Computed values

ZrNi2As2 in P-3m1 by DFT-HSE06 => atomic volume 15.9 Å3/atom
Heusler AlNbRu2, +1% isotropic strain within the (001) plane by PET-OMat-S (machine-learned potential) => atomic volume 15.1 Å3/atom [experimental value: unstrained AlNbRu2 (Fm-3m): volume 14.43 Å³/atom (diffraction)]
PdSi2 in Pnnm by TM => atomic volume 15.4 Å3/atom
Ga7N3P2Sb2 in R3m, No. 160 by DFT-PBEsol => atomic volume 18.0 Å3/atom
MgSc2 in Cmcm, No. 63 by r2SCAN+D3(BJ) => atomic volume 23.3 Å3/atom
AlCuNi2 in P4/mmm, No. 123 by TM => atomic volume 11.1 Å3/atom
B3 beryllium sulfide, P = 1.5 GPa by DFT-PBEsol => atomic volume 13.9 Å3/atom
AlB2-type TiB2 in P6/mmm, +1.2% biaxial strain in the (10-10) plane by DFT-PBEsol => atomic volume 8.5 Å3/atom [experimental value: unstrained TiB2 (P6/mmm): volume 8.59 Å³/atom (diffraction)]